LiMnSnO4 [Pmc2_1, no. 26], FM state / HSE03 / calculated band gap Eg 2.16 eV
lithium metaarsenite [R-3m, no. 166] / MACE-MPA-0 (machine-learned potential) / atomic volume 11.1 Å³ per atom
Pb2ZrSnO6 [P4mm] / vdW-DF-C09 / ΔEf -2.15 eV per atom
Li2NiW2O8 [P-1], -1.5% biaxial strain in the (010) plane / HSE06 / largest single-site spin moment (m_max) 1.715 Bohr magnetons [experimental value: unstrained Li2NiW2O8 (triclinic, P-1): ordered moment 1.8 μB (for Ni, 1.5 K, neutron powder diffraction)]
BaB2CrO6 [R-3, no. 148] / PBE+U / magnetic moment 0.20 μ_B/atom
SnSiO4 [P2], +2% uniaxial strain along [010] / PBEsol / atomic volume 14.2 Å³ per atom
ordered Sc0.5Al0.5BN2 [P3m1, no. 156], in the unit cell of GaAlB2N4 / LDA / calculated minimum vertical band gap 1.823 eV
tetragonal LaOCl [P4/nmm], +3% biaxial strain in the (001) plane / PBE / out-of-plane strain normal to (001) -3.458 %
MnFe2Pd3 [P4/mmm, no. 123] / PBE / electronic DOS in a window of about ±0.2 eV centered on the Fermi energy 0.727 states/eV per atom / electron spin polarization in an energy window around EF -59.76 % / largest single-site spin moment (m_max) 3.772 Bohr magnetons
In3AlGa2P3As3 [P31m], P31m order with 67% unlike pairs / PBE / atomic volume 25.0 Å³ per atom
Zr3S4 [Cmmm, no. 65], ε_biax = -1.5% in the (100) plane / PBE / unit-cell edge length a 7.484 angstrom / cell parameter along the b axis 10.04 angstrom / unit-cell edge length c 3.610 angstrom / calculated density 4.918 g/cm³ / average nearest-neighbour interatomic distance 2.553 angstrom / shortest Zr nearest-neighbour distance 2.511 angstrom
LuNi5 [P6/mmm, no. 191], ε_biax = +2.4% in the (11-20) plane / revPBE / calculated band gap Eg 0.00 eV
1T-vanadium disulfide / r2SCAN+rVV10 / magnetic moment 0.32 μ_B/atom
GaY2H9 [P-3m1] / PET-OMat-S (machine-learned potential) (remark: without LO-TO splitting) / highest-frequency Γ mode without LO–TO splitting 1816 cm⁻¹
ordered W0.5Mo0.5S2, 2D sheet, uniaxial strain of +2% in the sheet plane, transverse to the shortest primitive vector, no Poisson relaxation / GFN1-xTB (tight binding) / calculated minimum vertical band gap 1.619 eV
W2MoReS8 [Pm, no. 6] / PBE+D3(BJ) / calculated density 7.107 g/cm³ / average nearest-neighbour interatomic distance 2.402 angstrom / unit-cell edge length a 5.674 angstrom / cell parameter along the b axis 3.172 angstrom / unit-cell edge length c 11.85 angstrom / β (conventional cell) 96.70 degrees
Al4C2Ge [R3m, no. 160] / LDA / ΔEf 0.14 eV per atom
Sb2AlFeO6 [Pmm2] / PBEsol (remark: not the ground state) / largest single-site spin moment (m_max) 3.866 Bohr magnetons
BiTaN2Cl2 [Cmmm, no. 65] / SevenNet-l3i5 (machine-learned potential) (remark: without LO-TO splitting) / highest-frequency Γ mode without LO–TO splitting 789 cm⁻¹
KLaSn2O6 [P4/mmm], -1.6% biaxial strain in the (100) plane / PBEsol / E_strained − E_unstrained 8.081 meV per atom / average in-plane stress (σxx + σyy)/2 (tensile > 0) -5.958 GPa
B2 RuAl [Pm-3m], -1.5% uniaxial strain along [001] / PBEsol / lowest zone-centre optic mode frequency (negative when imaginary) 323.1 cm⁻¹
GeBiSbSe4 [I-4m2, no. 119] / PBEsol (remark: without LO-TO splitting) / highest-frequency Γ mode without LO–TO splitting 142 cm⁻¹
GeSi7 [Pm] / GFN1-xTB (tight binding) (remark: without LO-TO splitting) / highest-frequency Γ mode without LO–TO splitting 443 cm⁻¹
Mo4SSeTe6 [Pm], -0.75% uniaxial strain along [010] / rev-vdW-DF2 / first-shell S bond distance (max.) 2.436 angstrom / mean transverse strain ε_trans 0.159 %